DFT results

DFT (r2SCAN) run on zinc-blende aluminum phosphide (space group F-43m) finished: volume = 20.5 Å³ per atom
PET-OMat-S (machine-learned potential) run on Sn2AuAgNi4 (space group R3m) finished: volume = 15.1 Å³ per atom
GFN1-xTB (tight binding) run on h-BN (space group P63/mmc), -2% biaxial strain in the (0001) plane finished: volume = 8.9 Å³ per atom [measured: unstrained BN (P63/mmc): volume 9.04 Å³/atom (diffraction)]
SevenNet-0 (machine-learned potential) run on silicon dicarbide (space group P-3m1) finished: volume = 9.0 Å³ per atom